Simulation summary

* alpha-SnS (Pnma), at 3 GPa: r²SCAN a-axis length 11.03 Å, b-axis lattice constant 3.941 Å, c 4.302 Å, ρ_calc 5.356 g/cc, mean nearest-neighbour (NN) spacing 2.619 Å, d_min(Sn–first shell) 2.619 Å; vs lab value: SnS (Pnma): a = 11.201, b = 3.988, c = 4.332 Å (powder XRD, on the paper's own axes); SnS (orthorhombic, Pnma) at ambient pressure: density = 5.22 g/cm³ (298 K)
* Mg3HgTe4 (P-43m): HSE a-axis length 6.488 Å, ρ_calc 4.767 g/cc, mean nearest-neighbour (NN) spacing 2.803 Å
* ZrGe (Pnma): r²SCAN a-axis length 7.103 Å, b-axis lattice constant 3.917 Å, c 5.407 Å, ρ_calc 7.234 g/cc, mean nearest-neighbour (NN) spacing 2.700 Å
* AgYGe (No. 186): GGA-PBEsol a-axis length 4.436 Å, c 7.170 Å, ρ_calc 7.322 g/cc, mean nearest-neighbour (NN) spacing 2.736 Å
* Al3GaBP5 (No. 160), (0001) plane strained biaxially by +1%: r²SCAN a-axis length 3.787 Å, c 46.03 Å, ρ_calc 2.756 g/cc, mean nearest-neighbour (NN) spacing 2.256 Å, d_min(P–first shell) 1.956 Å, longest P bond length in the first coordination shell 2.371 Å
* Cs2SeI4 (No. 139), (001) plane strained biaxially by +1.5%: r²SCAN a-axis length 8.584 Å, c 10.22 Å, ρ_calc 3.760 g/cc, mean nearest-neighbour (NN) spacing 3.161 Å, d_min(Cs–first shell) 3.972 Å, longest Cs bond length in the first coordination shell 3.972 Å
* HgCdTe2 (No. 115), at 8 GPa: HSE a-axis length 4.437 Å, c 12.46 Å, ρ_calc 7.692 g/cc, mean nearest-neighbour (NN) spacing 2.709 Å, average distance from the Te site to its 4 nearest neighbors 2.711 Å
* AlCuV (No. 129): r²SCAN a-axis length 3.065 Å, c 8.443 Å, ρ_calc 5.922 g/cc, mean nearest-neighbour (NN) spacing 2.506 Å, average distance from V to its 14 nearest neighbors 2.757 Å
* SnAg5 (No. 155): r²SCAN a-axis length 5.118 Å, c 14.47 Å, ρ_calc 9.989 g/cc, mean nearest-neighbour (NN) spacing 2.942 Å, d_min(Ag–first shell) 2.936 Å, longest Ag bond length in the first coordination shell 2.964 Å
* RuCo2Si2 (No. 139), (001) plane strained biaxially by -1%: r²SCAN a-axis length 3.446 Å, c 10.12 Å, ρ_calc 7.605 g/cc, mean nearest-neighbour (NN) spacing 2.300 Å, d_min(Co–first shell) 2.201 Å, longest Co bond length in the first coordination shell 2.437 Å
* SnGeO4 (No. 119), (001) plane strained biaxially by -1.6%: r²SCAN a-axis length 3.802 Å, c 9.864 Å, ρ_calc 5.948 g/cc, mean nearest-neighbour (NN) spacing 1.915 Å, d_min(Ge–first shell) 1.878 Å, longest Ge bond length in the first coordination shell 1.933 Å
* Mo2V3 (No. 166), -2.25% [0001] uniaxial strain: r²SCAN a-axis length 4.280 Å, c 13.30 Å, ρ_calc 8.142 g/cc, mean nearest-neighbour (NN) spacing 2.611 Å, d_min(Mo–first shell) 2.606 Å, longest Mo bond length in the first coordination shell 2.646 Å
* Zn2CuAu2Hf (No. 12): r²SCAN a-axis length 7.576 Å, b-axis lattice constant 4.389 Å, c 5.836 Å, ρ_calc 13.12 g/cc, mean nearest-neighbour (NN) spacing 2.650 Å, average distance from Hf to its 14 nearest neighbors 2.981 Å
* Ni2Pt7 (No. 162), at 5 GPa: r²SCAN a-axis length 4.735 Å, c 6.616 Å, ρ_calc 19.17 g/cc, mean nearest-neighbour (NN) spacing 2.647 Å, d_min(Pt–first shell) 2.644 Å, longest Pt bond length in the first coordination shell 2.849 Å
* CrZnF6 (No. 148), -2.4% [0001] uniaxial strain: HSE a-axis length 5.235 Å, c 13.00 Å, ρ_calc 3.735 g/cc, mean nearest-neighbour (NN) spacing 1.842 Å, d_min(F–first shell) 1.815 Å, longest F bond length in the first coordination shell 2.028 Å
* AlGa4P2As3 (No. 160), (0001) plane strained biaxially by +3%: HSE a-axis length 4.075 Å, c 47.87 Å, ρ_calc 4.287 g/cc, mean nearest-neighbour (NN) spacing 2.426 Å, d_min(P–first shell) 2.371 Å, longest P bond length in the first coordination shell 2.459 Å